Task: estimate the DFT (PBE) result for Pb2TiCrO6 in P4/mmm (cell parameters taken from Ca2TiCrO6).
Answer: net magnetization 0.20 μ_B/atom

Task: estimate the DFT (PBEsol) result for Co2FeCd in P4/mmm.
Answer: net magnetization 1.29 μ_B/atom

Task: estimate the r2SCAN meta-GGA result for CuNi3 in Pm-3m (at 2 GPa) (remark: doubtful).
Answer: net magnetization 0.42 μ_B/atom

Task: estimate the r2SCAN meta-GGA result for Cs2CrOF4 in Cmcm.
Answer: net magnetization 0.25 μ_B/atom

Q: What does DFT (PBE) give for Ho in P63/mmc?
A: The net magnetization is 3.66 μ_B/atom.
As measured, Ho (P63/mmc) has a saturation moment per atom of 10.34 μB (low-temperature saturation magnetization).

Q: What does r2SCAN meta-GGA give for Mn5FeSn2 in Amm2 (10 GPa)?
A: The net magnetization is 1.48 μ_B/atom.

Q: What does PBE+U give for BaMn2P2O8 in P-3?
A: The net magnetization is 0.00 μ_B/atom.

Q: What does HSEsol give for KLiMn3O6 in C2 (remark: doubtful: the run may have ended in a false, metastable or unconverged electronic or spin state)?
A: The net magnetization is 0.45 μ_B/atom.

Q: What does DFT (PBEsol) give for PdCoSi in P-62m?
A: The net magnetization is 0.15 μ_B/atom.

Q: What does r2SCAN meta-GGA give for monoclinic Gd2O3 in C2/m (-3.6% biaxial strain in the (001) plane)?
A: The net magnetization is 2.80 μ_B/atom.

Task: estimate the r2SCAN meta-GGA result for Fe4STe3 in Pmm2 ((100) in-plane biaxial strain of +1%).
Answer: net magnetization 1.25 μ_B/atom

Q: What does DFT (PBEsol) give for CdCePd in P-62m (remark: doubtful)?
A: The net magnetization is 0.19 μ_B/atom.

Task: estimate the optB86b-vdW+U result for Li4MnCo3O8 in P2/m (remark: doubtful: the run may have ended in a false, metastable or unconverged electronic or spin state).
Answer: net magnetization 0.87 μ_B/atom

Task: estimate the DFT-LDA result for MnFeCo3Ni3 in P-4m2.
Answer: net magnetization 1.35 μ_B/atom

Task: estimate the DFT-LDA result for CrSBr in Pmmn (ferromagnetic order).
Answer: net magnetization 1.00 μ_B/atom
Measurements on CrSBr (orthorhombic layered van der Waals, Pmmn) find a saturation moment per atom of 0.9167 μB (single crystal, in a saturating field, magnetization).

Q: What does DFT (PBE) give for Fe4Co8Ga3Si in R-3m?
A: The net magnetization is 1.31 μ_B/atom.

Task: estimate the DFT (PBE) result for Fe8Ni8Ga6Si7 in Fm-3m.
Answer: net magnetization 0.42 μ_B/atom

Q: What does DFT (PBEsol) give for NbMnB4 in Pmmm (under uniaxial strain of +3% in the [010] direction, other dimensions fixed)?
A: The net magnetization is 0.00 μ_B/atom.

Q: What does PBE+U give for Ba2SrV6O15 in C2?
A: The net magnetization is 0.00 μ_B/atom.

Task: estimate the r2SCAN meta-GGA result for Fe3N4 in Fd-3m.
Answer: net magnetization 0.17 μ_B/atom

Task: estimate the r2SCAN meta-GGA result for Bi2CoNiO6 in C2/c.
Answer: net magnetization 0.30 μ_B/atom

Q: What does DFT-LDA give for 1T-VTe2 in P-3m1?
A: The net magnetization is 0.00 μ_B/atom.

Q: What does DFT (PBE) give for HfFe4Al8 in I4/mmm?
A: The net magnetization is 0.36 μ_B/atom.

Q: What does SCAN give for LaTiAl2O6 in P-3m1?
A: The net magnetization is 0.10 μ_B/atom.